{"formula": "scheelite lanthanum niobate", "xc": "HSE06", "computed least direct gap [eV]": 5.85, "observed": "LaNbO4 (C2/c): optical gap = 4.35 eV (from a fit that allows for excitons, at an unstated temperature, by diffuse reflectance, on a powder)"}